At the r²SCAN level, Y substituting for La in LaIr (space group P63/mmc) (1 in 16) shows a density of electronic states g(E) within roughly 0.4 eV on either side of the Fermi level of 0.427 states/eV per atom.
At the mTASK level, the (100) surface of Mn3Al2B2 (space group Cmmm) (5.7 Å film) (remark: doubtful: the cells may differ in a second way, such as a distortion that only some of them made, so their differences needn't come from the stated change) shows a largest local spin magnetic moment μ_spin of 4.120 μB.
At the HSE level, Se-site Br (site 1 of 3) in monoclinic Cr₇Se₈ (space group C2/m) (1 in 16) shows a net magnetic moment of the simulation cell (spin only) of 7.097 μB and a largest local spin magnetic moment μ_spin of 3.572 μB.
At the r²SCAN level, triclinic BaI₄ (space group P1̄) (remark: doubtful) shows a hole eff. mass (directional harmonic avg.) of 1.309 m_0.
At the HSE level, a neutral P vacancy in Na4Ag2PSb (space group Amm2) (32-atom cell, from the pure elements) (remark: doubtful: it includes the strain energy of another functional's geometry) shows an energy of formation of 2.18 eV.
At the r2SCAN+SOC level, monoclinic InAgKCl₆(100) (space group C2) (3.5 Å film) (remark: doubtful: it includes the strain energy of another functional's geometry) shows a surface energy γ of 0.16 J/m².
At the rVV10 level, Pt3SSe2Te3 (space group Cm) shows an atomic volume of 23.5 Å³ per atom.
At the GGA-PBEsol level, a thin (111)-oriented layer of Sn₃Yb (about 11 Å thick, with In for the outermost Sn) shows a work function of 3.73 eV.
At the MS1 level, the (010) surface of B3PAsSb (space group Cm) (3.4 Å film) shows a theoretical lowest direct bandgap of 1.955 eV.
At the GGA-PBEsol level, tetragonal RhMnTiHf(110) (space group P4mm) (6.5 Å film) shows a density of electronic states g(E) within roughly 0.2 eV on either side of the Fermi level of 0.999 states/eV per atom, a spin polarization near the Fermi level of -45.34 % and a largest local spin magnetic moment μ_spin of 1.916 μB.
At the PET-MAD-S 1.6 (machine-learned potential) level, monoclinic SnIrSe(001) (space group P2₁/c) (8.9 Å film) shows a surface energy γ of 0.93 J/m².
At the r²SCAN level, Sn5Se5S (space group C2/m) shows a minimum atomic pair distance r_min of 2.821 Å.
At the PBE0 level, a neutral Se-site vacancy in orthorhombic Al₂BaSe₂Te₂ (space group Cccm) (28-atom cell) shows a theoretical widest gap in the density of states around EF of 2.800 eV and a theoretical E_gap (HOMO-LUMO) of 2.800 eV.
According to HISS, rhombohedral CuZr₄C₂N(112̄0) (space group R3̄m) (4.9 Å film) has a density of electronic states g(E) within roughly 0.2 eV on either side of the Fermi level of 0.340 states/eV per atom.
According to r2SCAN+D3(BJ), monoclinic Au₂Rb₄O(010) (space group C2/m) (10.8 Å film) has a surface energy γ of 0.36 J/m².
According to HSE, a neutral N-on-P antisite defect (next to 4 Ga) in tetragonal Al₂Ga₃N₂P₃ (space group I4̄m2) (50-atom cell) has a theoretical widest gap in the density of states around EF of 0.816 eV and a theoretical E_gap (HOMO-LUMO) of 0.816 eV.
According to r2SCAN+SOC, a neutral Pd-on-Y antisite (next to 6 In, 1 Pd and 7 Rh) in Y2Rh3PdIn2 (space group P3m1) (32-atom cell) has a density of electronic states g(E) within roughly 0.4 eV on either side of the Fermi level of 0.622 states/eV per atom.
According to GGA-PBEsol, a thin (100)-oriented layer of AlZn₂Cu (about 9 Å thick (on the ordered crystal's own axes), with Au for the outermost Al) has a mean nearest-neighbour distance of 2.587 Å, a thickness between the outermost atoms of 6.689 Å and a dNN between a substituted site and the rest of the film of 2.622 Å.
At the RPA@r2SCAN level, rhombohedral Rh₃Li₂NaS₆ (space group R3̄) shows a ΔH_mix relative to LiRhS₂ (P3̄m1) and NaRhS₂ (P3̄m1) of 15.97 meV atom⁻¹.
At the GGA-PBEsol level, orthorhombic Sn₃Ru₂Fe (space group Imma) shows a magnetic moment per atom of 0.51 μ_B/atom.
According to r2SCAN+SOC, Ga substituting for Sn (next to 11 Ag and 1 Sn) in Ag8Sn3 (space group C2/m) (1 in 9) (remark: doubtful: it includes the strain energy of another functional's geometry) has an energy of substitution of -0.12 eV.
According to MACE-MPA-0 (machine-learned potential), a neutral O vacancy (site 1 of 4) in MgCd3Zn2O6 (space group R3) (24-atom cell, from the pure elements) has an energy of formation of 2.68 eV.
According to r2SCAN+SOC, rhombohedral Pt₆Ba₂GeAs(112̄0) (space group R3̄m) (10.0 Å film) (remark: doubtful: it includes the strain energy of another functional's geometry) has a surface energy γ of 0.90 J/m².
At the r²SCAN level, trigonal InBaTeO₆(112̄0) (space group P312) (10.9 Å film) shows a work function of 7.35 eV.
According to MACE-MPA-0 (machine-learned potential), a neutral Sc-site vacancy in cubic Rh₆Sc₂B (space group Fm3̄m) (36-atom cell, from the pure elements) has an energy of formation of 5.44 eV.
At the r2SCAN+SOC level, a neutral Y vacancy in Mg2YSnN (space group P4/mmm) (30-atom cell) shows a density of electronic states g(E) within roughly 0.4 eV on either side of the Fermi level of 0.280 states/eV per atom.
At the HISS level, a neutral native P interstitial in orthorhombic Ga₆NP₅ (space group C222) (24-atom cell) shows a theoretical widest gap in the density of states around EF of 1.403 eV, a theoretical E_gap (HOMO-LUMO) of 1.403 eV, a net magnetic moment of the simulation cell (spin only) of 1 μB and a largest local spin magnetic moment μ_spin of 0.152 μB.
At the PET-MAD-S 1.6 (machine-learned potential) level, MgGa6Al (space group P4/mmm) shows a bulk elastic modulus of 51 GPa.
According to r²SCAN, the (110) surface of FeCo4Pt5 (space group Pmmm) (8.6 Å film) has a magnetic moment per atom of 1.36 μ_B/atom.
According to HSE, Si-site Nb in orthorhombic CuSiO₃ (space group Pmma) (25% Nb) (remark: not the ground state) has a theoretical widest gap in the density of states around EF of 2.837 eV, a theoretical E_gap (HOMO-LUMO) of 0.000 eV, a net magnetic moment of the simulation cell (spin only) of 3 μB and a largest local spin magnetic moment μ_spin of 0.605 μB. Experimentally, undoped CuSiO3 (dehydrated dioptase, R-3) has a band gap of 3.52 eV (powder, 300 K, UV-VIS reflectance).
According to LAK, Pd substituting for Ir (12-fold site) in Hf3Ir5B2 (space group P4/mbm) (10% Pd) has a density of electronic states g(E) within roughly 0.4 eV on either side of the Fermi level of 0.316 states/eV per atom.
At the r²SCAN level, hexagonal Cu₃Si(0001) (space group P6₃/mmc) (8.1 Å film) shows a mean nearest-neighbour distance of 2.498 Å, a film thickness t from the outermost nuclear positions of 6.192 Å and a minimum atomic pair distance r_min of 2.475 Å.